Calculated properties

Compound, Space group, Case, lab value, Method, Calculated band gap [eV]
MgSc2O4, Imma, -, -, DD-RSH-CAM, 7.93
TeP2O6F2, "P-3, trigonal", (0001)-plane biaxial strain: +1%, -, HSE06+D3, 5.05
Ag2LaGeSi, "I4mm, tetragonal", -, -, TPSS, 0.00
InAl3Sb4, P3m1, -, -, PBE0, 1.86
NiMgO2, "Pmmm, orthorhombic", "under uniaxial strain of -4.5% in the [001] direction, other dimensions fixed", -, PBEsol+DMFT, 4.75
HfS, "P6_3/mmc, hexagonal", using the TiS cell parameters, -, OFR2, 0.00
ZnMoNb2, "P4/mmm, tetragonal", -2.25% [110] uniaxial strain, -, PBEsol+SOC, 0.00
Zn6S3Se2Te, "P-4m2, tetragonal", -, -, HSE, 2.00
AlBAsSb, "R3m, rhombohedral", under 8 GPa, -, GGA-PBEsol, 0.00
In6CdZn2Y3, "C2/m, monoclinic", +1% [010] uniaxial strain, -, GGA-PBEsol, 0.00
Mn3Pt, Pm-3m, +3% biaxial strain in the (110) plane, "unstrained Mn3Pt (cubic L1_2, Pm-3m): band gap 0 eV (metallic, no gap)", HSE, 0.00
NbHfCo4Si4, "Cmmm, orthorhombic", "under uniaxial strain of +2.4% in the [100] direction, other dimensions fixed", -, HSE12s, 0.00
PbZnTi2, "P4/mmm, tetragonal", using the Ti2ZnGa cell parameters, -, GGA-PBEsol, 0.00
tetragonal MoSrO4, -, (001)-plane biaxial strain: +0.75%, -, HSE, 5.25
ordered MgZn0.75Cd0.25In, "P-43m, cubic", -, -, HSE, 0.00
ordered Si0.5Ge0.5, "P-6m2, hexagonal", -, "Si0.5Ge0.5 (alloy, amorphous): optical gap 1.43 eV (film, hydrogenated a-Si,Ge:H, about 50 at.% Ge, magnetron sputtered, Tauc plot)", r²SCAN+rVV10, 0.62
Ti3CoIr2Al6, Cmmm, -, -, OFR2, 0.00
Ca2Rh3As, R-3m, +1% biaxial strain in the (0001) plane, -, HSE12s, 0.00
AuCsS, "Cmcm, orthorhombic", -, -, r²SCAN0, 3.67
AlPO4, "P2/c, monoclinic", -, AlPO4 (phase not stated): optical gap 8.1 eV, r²SCAN+D3(BJ)-ATM, 6.07
MnAsSe4, P-1, -, -, HSE, 0.00
δ-WN, -, sheared by +1.8% between the [1-100] and [11-20] axes, -, HSE, 0.00
BeNaAs, "P-6m2, hexagonal", -, -, ωB97X, 5.33
PdV2, "P4/nmm, tetragonal", under 2 GPa, -, HSE, 0.00
MoTa3Nb2C3, P3m1, -, -, HSE, 0.00
In2GaAsBi2, "I-4m2, tetragonal", -, -, r²SCAN+SOC, 0.00
Ta2AlC, Cm, -, "Ta2AlC (211 MAX phase, P63/mmc): band gap 0 eV (a metal, no gap)", GGA-PBEsol, 0.00
B2PSb, "C2/m, monoclinic", -, -, HSE12s, 0.00
Au2BaP4, "Fddd, orthorhombic", -, -, HSE, 0.66
ZnNa3F6, "R3, rhombohedral", -, -, LDA, 0.00
CaMg2NAs, P4/mmm, -, -, r²SCAN, 0.40
ZnCdMgTe3, "R3m, rhombohedral", -, -, evGW0@PBEsol, 2.06